Computed values

Q: What does GGA-PBEsol give for HfNb₃O₈ [Immm]?
A: The density of states within about 0.4 eV of the Fermi level is 0.551 states/eV per atom.

When InSe (R3m) is measured, the formation enthalpy is -118 kJ/mol (rhombohedral, 298 K).
Q: What does r²SCAN+D3(BJ) give for 3R-indium monoselenide (remark: doubtful: it includes the strain energy of another functional's geometry)?
A: The formation energy is -0.66 eV per atom.

Q: What does AM05 give for KLaZr₂O₆ [Amm2] (remark: doubtful)?
A: The mean electron effective mass is 0.64 electron masses.

Task: estimate the BLYP result for tetragonal hafnium oxide.
Answer: energy relative to the fluorite structure -49.31 meV/atom

Q: What does GGA-PBEsol give for Ba₂SrTi₃O₉ [P4/mmm]?
A: The volume is 12.3 Å³ per atom.

Task: estimate the PBEsol+SOC result for a 2D slab of SnGeSe₂ (biaxially strained in plane by +4%).
Answer: calculated smallest direct gap 1.166 eV

Q: What does PET-MAD-S 1.6 (machine-learned potential) give for a 2D slab of phosphorus triiodide (remark: without LO-TO splitting)?
A: The highest zone-center phonon frequency is 288 cm⁻¹.

Task: estimate the GGA-PBEsol result for CdCu2ZnO4 [Pmm2].
Answer: density of states within about 0.2 eV of the Fermi level 0.496 states/eV per atom, spin polarisation near the Fermi level -67.31 % and largest spin moment on one atom 0.650 μB

Q: What does GGA-PBEsol give for InAl₂GaP₃Sb [P1]?
A: The volume is 23.5 Å³ per atom.

Q: What does PW91 give for HfZr₂TiO₈ [Cm]?
A: The hole mass (harmonic mean over directions) is 3.504 m_e.

Task: estimate the PET-OMat-S (machine-learned potential) result for PdNiSi2 [Pmc21] (-1% biaxial strain in the (100) plane).
Answer: volume 13.5 Å³ per atom

Task: estimate the LDA result for tin(IV) bromide [P2₁/c] (under 4 GPa).
Answer: mean electron effective mass 0.35 electron masses

Q: What does optB88-vdW give for CoNiSi4 [P4/mmm]?
A: The volume is 13.3 Å³ per atom.

Task: estimate the PET-OMat-S (machine-learned potential) result for BaMnSTe [Pmm2] (remark: without LO-TO splitting).
Answer: highest zone-center phonon frequency 328 cm⁻¹

Task: estimate the PET-OMAD-S (machine-learned potential) result for Li₅Cl₄Br [I4/mmm] (under 4 GPa).
Answer: lowest optical phonon at the zone centre (negative if imaginary) 65.89 cm⁻¹

In the lab, Ta2O5 (Pmmm) shows a volume of 12.73 Å³/atom (diffraction).
Task: estimate the MACE-MPA-0 (machine-learned potential) result for B-tantalum pentoxide.
Answer: volume 12.4 Å³ per atom